How well do first-principles methods describe Sb8Te3 (R-3m)?

Lattice constant c. Calculations give 64.53 Å with r2SCAN+D3(BJ) and 64.59 Å with r2SCAN+rVV10. Experiment gives 63.896 Å (powder, 90 K, diffraction).

Lattice constant a. Calculations give 4.323 Å with r2SCAN+rVV10 and 4.311 Å with r2SCAN+D3(BJ). Measurements give 4.271 Å (powder, 90 K, diffraction).